First-principles data

Mg2ScAg [P4mm] was studied in DFT-PBEsol, where its B_0 equals 56 GPa. Ba2Ca2Au4As3P [Cm] (at 3 GPa) was studied in DFT-r2SCAN, where its lowest optical phonon frequency at Γ (imaginary shown as negative) equals 53.31 1/cm. HfTeH2 [R3m] was studied in HISS (remark: without LO-TO splitting), where its highest-frequency Γ mode without LO–TO splitting equals 1327 1/cm. L12 PtNi3 [Pm-3m] was studied in DFT-HSE06 (remark: doubtful: the run may have ended in a false, metastable or unconverged electronic or spin state), where its volume per atom equals 12.7 Å³/atom. K2AuBr4 [P4/mmm] was studied in MS-PBEl, where its ΔH_f equals -1.11 eV/atom. ordered In0.8Al0.2As0.8Sb0.2 [R3m] was studied in DFT-PBEsol, where its volume per atom equals 28.4 Å³/atom. Sn2HfSiO6 [R3] was studied in sX-LDA, where its effective mass of electrons equals 0.92 m_e. Cu2MnGeS4 [I-4] was studied in HISS, where its reciprocal of the direction-averaged inverse hole effective mass equals 0.634 m_e and its max. atomic spin moment m_s equals 4.491 μB. When Cu2MnGeS4 (Pmn21) is measured, the ordered moment is 4.3 μB (for Mn, neutron diffraction). WPdCo [Cmcm] was studied in PET-OMat-S (machine-learned potential) (remark: without LO-TO splitting), where its highest-frequency Γ mode without LO–TO splitting equals 281 1/cm. Within HSE06+D3(BJ), HfZrSnS6 [R3] is found to have a theoretical smallest direct gap of 1.859 eV. MgB2GeN4 [I-42m] (+2.4% uniaxial strain along [100]) was studied in DFT-HSE06, where its theoretical band-gap energy equals 4.34 eV. AlBN2 [Pmc21] was studied in DFT-PBEsol, where its lowest optical phonon frequency at Γ (imaginary shown as negative) equals 251.3 1/cm, its average lattice thermal conductivity at 300 K equals 74.50 W/(m·K) and its average lattice thermal conductivity of the isotopically pure crystal at 300 K equals 75.71 W/(m·K).